According to DFT-r2SCAN, Ba4HfO6 [R-3c] has a static dielectric constant of 25.

According to DFT-r2SCAN, Ca3O7Sn2 [Cmc21] has a static dielectric constant of 14.

According to DFT-HSE06, Ag2Ta4O11 [R-3c] has a static dielectric constant of 75.

At the DFT-HSE06 level, YVO4 [I41/amd] shows a static dielectric constant of 12. In the lab, it shows a static permittivity of 11.03 (polycrystal, microwave TE01δ resonator).